{"formula": "N2NbZr", "sg": "Pmma", "xc": "GGA-PBEsol", "bulk resistivity at room temperature [μΩ-cm]": 25.7}
{"formula": "CdGeIn2Sr", "sg": "I4mm", "xc": "DFT-LDA", "ΔE_f [eV per atom]": -0.33}
{"formula": "Mg6O8Ti", "sg": "Fm-3m", "xc": "r²SCAN", "volume per atom [Å³/atom]": 10.0}
{"formula": "B4 magnesium selenide", "case": "(11-20) biaxial strain, ε = +0.75%", "xc": "M06-2X", "computed energy gap [eV]": 5.76, "experiment": "unstrained MgSe (zincblende, F-43m): band gap = 4.0 eV"}
{"formula": "HfInTiZn", "sg": "P4mm", "case": "(001) in-plane biaxial strain of +2.4%, no out-of-plane cell relaxation", "xc": "GGA-PBEsol", "density of states within about 0.2 eV of the Fermi energy [states/eV per atom]": 1.044, "Fermi-surface average of v_F [10⁵ m/s]": 2.374, "E_strained − E_unstrained [meV/atom]": 15.39, "⟨σ_∥⟩ (tension positive) [GPa]": 5.263}
{"formula": "CLa3Sb", "sg": "Pm-3m", "xc": "DFT-LDA", "bulk modulus [GPa]": 73}
{"formula": "CdTe5Zn4", "sg": "P3m1", "case": "(0001) biaxial strain, ε = -2%", "xc": "GGA-PBEsol", "remark": "doubtful", "direction-averaged optical dielectric constant": 8.827, "direction-averaged n(0)": 2.971}
{"formula": "lead diselenide", "sg": "I4/mcm", "xc": "r²SCAN", "a [Å]": 6.478, "c [Å]": 7.801, "ρ [g/cc]": 7.409, "average nearest-neighbour interatomic distance [Å]": 2.653, "experiment": "a = 6.427, c = 7.703 Å (powder X-ray diffraction)"}
{"formula": "AlMo3V6Zn2", "sg": "Immm", "xc": "GGA-PBEsol", "bulk modulus [GPa]": 197}
{"formula": "Ag2C3CuN3Se3", "sg": "Cm", "xc": "DFT-LDA", "m_h* (harmonic average over directions) [m_0]": 0.461}
{"formula": "nickel germanide", "sg": "Pmmn", "xc": "GGA-PBEsol", "polycrystalline transverse sound velocity [km/s]": 2.343, "Debye temperature derived from elastic moduli [K]": 336.4}
{"formula": "CPbSi", "sg": "Cm", "xc": "HSE", "remark": "without LO-TO splitting", "ω_max(Γ) [cm^-1]": 1742}
{"formula": "Ta2MoPd", "sg": "P4/mmm", "xc": "BEEF-vdW", "Debye temperature derived from elastic moduli [K]": 295.8}
{"formula": "Ge2LaNi2Ti", "sg": "P-3m1", "xc": "DFT-LDA", "volume per atom [Å³/atom]": 16.5}
{"formula": "alpha-platinum dioxide", "sg": "P-3m1", "xc": "SevenNet-0+D3(BJ) (machine-learned potential)", "volume per atom [Å³/atom]": 12.0}
{"formula": "AgSnGaF6", "sg": "P312", "xc": "mBEEF", "computed smallest direct gap [eV]": 3.335}